Simulation summary

When hexagonal lanthanum oxide (space group P-3m1) (biaxial ε_∥ = -3%, (0001) plane) is calculated with PBE0@PBE (remark: doubtful: the step to a band edge, which was taken from another method's bands, may not hold here), the computed smallest direct gap is 6.562 eV. In the lab, La2O3 (C-form, Ia-3) shows an optical gap of 5.6 eV (film, onset of strong absorption, UV absorption edge).

We ran HSE06@PBE on MgZnO2 (space group P-4m2) (8 GPa) and found that its computed smallest direct gap is 3.963 eV. Measurements on MgZnO2 (alloy, P63mc) find a band gap of 4.5 eV (film).

When Sn3SSe5 (space group P3m1) is calculated with DFT (LDA), the computed smallest direct gap is 0.655 eV. Experimentally, Sn3SSe5 (alloy, P-3m1) has an optical gap of 1.41 eV (300 K, piezoreflectance).

When GaAlAsP (space group Pmm2) (at 3 GPa) is calculated with B3LYP, the computed smallest direct gap is 2.742 eV.

When Ge3Si (space group R-3m) is calculated with DFT-PBE, the computed smallest direct gap is 0.343 eV.

When Li2TaNbO6 (space group P4/m) (at 2 GPa) is calculated with DFT-PBEsol, the computed smallest direct gap is 2.317 eV.

When GeSiO4 (space group P21) (-1.5% uniaxial strain along [100]) is calculated with HSE06@PBE, the computed smallest direct gap is 6.110 eV.

When hexagonal diamond silicon (space group P63/mmc) is calculated with GW (G₀W₀@LDA), the computed smallest direct gap is 1.541 eV. Experiment gives Si (Fd-3m) a smallest direct gap of 3.4 eV (298 K, at Γ).

When rhombohedral bismuth selenide is calculated with LAK, the computed smallest direct gap is 0.712 eV. Experiment gives it a band gap of 0.27 eV (tetradymite, 298 K).

We ran HSE06@PBE on cubic gallium arsenide (biaxial ε_∥ = +2%, (110) plane) and found that its computed smallest direct gap is 0.828 eV. Experimentally, unstrained GaAs (F-43m) has a band gap of 1.43 eV (bulk).

When CsKClI (space group R3m) (+3.38% [1-100]/[0001] shear strain) is calculated with HSE06@PBE, the computed smallest direct gap is 4.700 eV.

When GeSiC2 (space group P3m1) is calculated with HSE06@PBE, the computed smallest direct gap is 4.103 eV.

When Ba2ZrTiO6 (space group Pmm2) (+1.5% [001] uniaxial strain) is calculated with DFT-r2SCAN, the computed smallest direct gap is 3.243 eV.

When ZrSiC2 (space group P63mc) is calculated with DFT-HSE06, the computed smallest direct gap is 1.269 eV.

When Ga3AlO6 (space group R3) (biaxial ε_∥ = +1.6%, (0001) plane) is calculated with HSE06@PBE, the computed smallest direct gap is 4.927 eV. When Al0.5Ga1.5O3 (alloy, monoclinic beta, C2/m) is measured, the band gap is 5.15 eV (film, XPS energy loss onset).

When Mg3ZnO4 (space group Pm-3m) (+0.5% uniaxial strain along [110]) is calculated with GW (G₀W₀@PBE), the computed smallest direct gap is 5.103 eV.

We ran HSE06@PBE on CdSn2GeO4 (space group Cm) (at 4.5 GPa) and found that its computed smallest direct gap is 1.442 eV.

We ran DFT-HSE06 on Ba2ZrPbO6 (space group P4/mmm) and found that its computed smallest direct gap is 3.333 eV.

We ran LDA+U on CuBiBr2I2 (space group P2/m) and found that its computed smallest direct gap is 0.903 eV.

We ran DFT-r2SCAN on BaSrHf2O6 (space group P4/mmm) and found that its computed smallest direct gap is 4.503 eV.

When Al4PN3 (space group P-43m) is calculated with PBE0 (remark: doubtful: the step to a band edge, which was taken from another method's bands, may not hold here), the computed smallest direct gap is 1.324 eV.

We ran HSE06@PBE on metatelluric acid (space group P212121) (at the lattice parameters of H2SeO4) and found that its computed smallest direct gap is 3.511 eV.

We ran rSCAN on Al3PAsSb (space group P3m1) and found that its computed smallest direct gap is 1.071 eV.

We ran DFT-HSE06 on rutile germanium dioxide (space group P42/mnm) and found that its computed smallest direct gap is 3.112 eV. Experimentally, it has a band gap of 4.68 eV (rutile, 10 K, optical absorption).